compound; symmetry; system; functional; remark; result; measured
Cu4I3Cl; P-43m; -1% biaxial strain in the (001) plane; PBEsol; -; volume per atom 24 A^3/atom; -
Ba2PdNiSb2; P-6m2; biaxial ε_∥ = -1.2%, (0001) plane; r2SCAN; -; net spin moment 0.1 Bohr magnetons per atom; -
MnCoTiSi2; I-4m2; -; LDA; without LO-TO splitting; highest Γ-point phonon frequency 539 cm^-1; -
Ca6NAsBi2; Fm-3m; -; r2SCAN; -; electron band mass 0.15 m_0; -
K2LiScBr6; P4/mbm; -; HSE06; -; "energy at which optical absorption first reaches 10 per micrometre 4.130 eV; reflectivity at 589 nm 9.179 %; RI at 589 nm 1.869; imaginary part of the refractive index at 589 nm 0.000; RI at 193 nm 1.928; imaginary part of the refractive index at 193 nm 0.391"; -
AgCu; R-3m; -0.75% [0001] uniaxial strain; PBEsol; -; volume per atom 14 A^3/atom; -
ordered Ta0.5Nb0.5Co2Al; P4/mmm; -; PBEsol; -; heat of formation -0.5 eV per atom; -
Sm4SbSe3; I4/mmm; -; HSE06; doubtful: the cells may be in different spin or electronic states, so their differences needn't come from the stated change; net spin moment 2.9 Bohr magnetons per atom; -
Mn2Fe2PdNi3; C2/m; -; r2SCAN; -; volume per atom 12 A^3/atom; -
Mg2Pb3Se3S2; Imm2; -1.5% [100] uniaxial strain; r2SCAN; -; electron band mass 0.30 m_0; -
YLu2TaO7; Cmcm; biaxial ε_∥ = +0.75%, (001) plane; HSE06; -; "maximum distance from Y to its first-shell neighbors 2.617 Å; strain perpendicular to the (001) plane -0.508 %"; -
MgIn2N; P6_3/mmc; -; SevenNet-0 (machine-learned potential); -; bulk modulus B_0 33 GPa; -
Fe2CdSi; P4/mmm; -; PBEsol; -; "elastic tensor component C12 117.8 GPa; elastic tensor component C13 116.4 GPa; elastic tensor component C33 186.7 GPa; elastic tensor component C44 99.64 GPa; largest local spin magnetic moment μ_spin 1.143 μB; Hill-averaged Poisson ratio 0.281"; -
ordered Ga0.5Al0.5N; C2/m; -; B3LYP; -; computed bandgap energy 2.1 eV; -
Sr2NiTaO6; Fm-3m; -; CHGNet 0.3.0 (machine-learned potential); without LO-TO splitting; highest Γ-point phonon frequency 843 cm^-1; -
HfSnSe4; P-3m1; biaxial ε_∥ = -1%, (0001) plane; rev-vdW-DF2; -; volume per atom 25 A^3/atom; -
RhCoAl2; Pm-3m; -; r2SCAN; doubtful: it includes the strain energy of another functional's geometry; heat of formation -0.9 eV per atom; -
Mn2Fe3Pd3; R-3m; -; PET-OMat-S (machine-learned potential); not the ground state; lowest ω_opt(Γ) (< 0 if imaginary) 38.05 cm^-1; -
CsCdSbP2; C2/m; -; PET-MAD-S 1.6 (machine-learned potential); -; volume per atom 31 A^3/atom; -
Pd8Tl; I4/mmm; -; GFN1-xTB (tight binding); -; "elastic tensor component C44 34.03 GPa; Hill-averaged Poisson ratio 0.416; longitudinal sound velocity v_l (polycrystalline) 3.569 km/s; transverse elastic wave velocity in the polycrystal 1.351 km/s; elastic-constant Debye temperature T_D 179.2 K"; -
C10H12O8; P-1; -; BLYP+D3; doubtful; orientationally averaged effective hole mass (harmonic average) 5.804 m_0; -
PbSrSc4O8; P-31m; cell parameters taken from BaSrSc4O8; SCAN+rVV10; -; computed min. direct gap 3.389 eV; -
Mo2FeB2; P4/mbm; +2.4% biaxial strain in the (110) plane; r²SCAN+rVV10; -; volume per atom 11 A^3/atom; unstrained Mo2FeB2 (P4/mbm): volume 10.60 Å³/atom (diffraction)
W3Ni; Pm-3n; -; LDA; -; computed bandgap energy 0.0 eV; -
ordered W0.5Mo0.5P1.25As0.75; Cm; at 6 GPa; MS1; -; computed bandgap energy 0.0 eV; -
delafossite copper aluminum oxide; R-3m; -2% [0001] uniaxial strain; LDA; -; "E_strain 7.312 meV per atom; uniaxial tensile stress (negative in compression) -11.91 GPa"; -
HfInS2; R-3m; -; MACE-MPA-0 (machine-learned potential); -; volume per atom 26 A^3/atom; -
Mg2CdBN3; P63/mmc; -; PET-OMAD-S (machine-learned potential); -; "polycrystalline shear modulus in the Voigt-Reuss-Hill approximation 24.99 GPa; modulus of elasticity (Hill average) 69.28 GPa; elastic tensor component C11 145.8 GPa; elastic tensor component C12 101.8 GPa; elastic tensor component C13 48.03 GPa; elastic tensor component C33 224.3 GPa"; -
Ta7Cr; Pmmm; -; MACE-MPA-0 (machine-learned potential); -; "polycrystalline shear modulus in the Voigt-Reuss-Hill approximation 58.89 GPa; modulus of elasticity (Hill average) 161.9 GPa; Hill-averaged Poisson ratio 0.375; longitudinal sound velocity v_l (polycrystalline) 4.317 km/s; transverse elastic wave velocity in the polycrystal 1.933 km/s; elastic-constant Debye temperature T_D 250.7 K"; -
La4Ir3Ge; Pmm2; at 3 GPa; MACE-MPA-0 (machine-learned potential); -; volume per atom 24 A^3/atom; -
Nb5Fe4Au; P4/mmm; -; HSE06; -; "DOS within ~0.2 eV of E_F 0.598 states/eV per atom; spin polarisation in the vicinity of the Fermi level -3.03 %; largest local spin magnetic moment μ_spin 2.357 μB"; -
SrBi2O6; P-31m; +3% [11-20] uniaxial strain; r2SCAN; -; volume per atom 16 A^3/atom; unstrained SrBi2O6 (P-31m): volume 15.77 Å³/atom (diffraction)